Computed values

[r²SCAN] KCuGaF₆ (P4̄2₁m, #113): net spin moment = 0.0 Bohr magnetons per atom
[r2SCAN+U] BaV2F6 (P63/mmc): site magnetic moment (max.) = 2.14 μ_B, μ_0M_s = 0.00 T, energy gain of the FM state over the most stable alternative spin configuration = -178.9 meV per magnetic atom
[r2SCAN+U] Li₃V₂O₅ (C2/c, #15): heat of formation = -2.4 eV/atom
[PBEsol+DMFT at 600 K, paramagnetic] Sr₇Co₂O₁₀ (Immm, #71), double counting: following, kelvin: 600: DMFT gap in the paramagnetic phase = 1.5 eV, largest long-lived local moment along one axis in paramagnetic DMFT = 3.6 μ_B, maximum DMFT instantaneous local moment √⟨m_z²⟩ = 3.65 μ_B
[GGA-PBE] K₂LiInSb₂ (Ibam, #72): heat of formation = -0.5 eV/atom
[r2SCAN+U] Cs₂NiO₃ (Cmcm, #63): site magnetic moment (max.) = 1.86 μ_B, μ_0M_s = 0.00 T
[PBEsol+U+V (U and V by linear response)] FeF₃ (Pnma, #62), element: Fe: energy gap at the PBEsol+U+V level = 4.82 eV
[r²SCAN] RuOF3 (Cc): site magnetic moment (max.) = 1.11 μ_B, μ_0M_s = 0.00 T, energy gain of the FM state over the most stable alternative spin configuration = -47 meV per magnetic atom
[HSEsol] TlAuSe2 (Pmmm): mass per unit volume = 8.44 g/cc
[r2SCAN+rVV10] Rb₂TlScBr₆ (Fm3̄m, #225): mass per unit volume = 4.00 g/cc, energy relative to the most stable decomposition products = 71 meV per atom, cohesive energy (E_coh) = 3.45 eV/atom
[r²SCAN] LuCoSi₂ (Cmcm, #63): heat of formation = -0.7 eV/atom
[r²SCAN] Rb₂LiYF₆ (Fm3̄m, #225): clamped-ion permittivity ε∞ computed with the r2SCAN functional = 2.17
[r²SCAN] KHgP (P-6m2): heat of formation = -0.4 eV/atom
[r²SCAN] Sr₄Hf₃O₁₀ (I4/mmm, #139): volume = 14 Å^3/atom
[r²SCAN] ZnHfF₆ (P312, #149): net spin moment = 0.0 Bohr magnetons per atom
[r²SCAN] EuSO₄ (I4₁/a, #88), gap: HSE06, wavelength: 589, thickness: 500: theoretical Kane parameter Ep for the transition across the lowest direct bandgap = 0.00 eV
[r²SCAN] LiCuFe₄O₈ (C2/m, #12): heat of formation = -1.6 eV/atom
[r²SCAN] Fe₃Co₂Ga (P4/mmm, #123): net spin moment = 1.9 Bohr magnetons per atom
[r2SCAN+U] FeAl₃O₆ (Cm, #8): theoretical min. direct gap = 2.94 eV
[r²SCAN] CsMnP (P4/nmm, #129): site magnetic moment (max.) = 3.91 μ_B, μ_0M_s = 0.00 T, energy gain of the FM state over the most stable alternative spin configuration = -417 meV per magnetic atom; vs experiment: ordered moment 3.55 μB (for Mn, at 5 K, by neutron diffraction, on a powder)
[r2SCANh] Mg₂TiNb₈O₁₆ (P2, #3): theoretical bandgap energy = 0.8 eV
[r²SCAN] Co2B (Fddd): volume = 9 Å^3/atom; vs experiment: Co2B (I4/mcm): volume 8.85 Å³/atom (diffraction)
[r2SCAN+rVV10] PbHf(PO₄)₂ (C2/m, #12): mass per unit volume = 5.77 g/cc, energy relative to the most stable decomposition products = 19 meV per atom, cohesive energy (E_coh) = 6.01 eV/atom
[HSE] ZrGe₂O₆ (C2/m, #12): volume = 11 Å^3/atom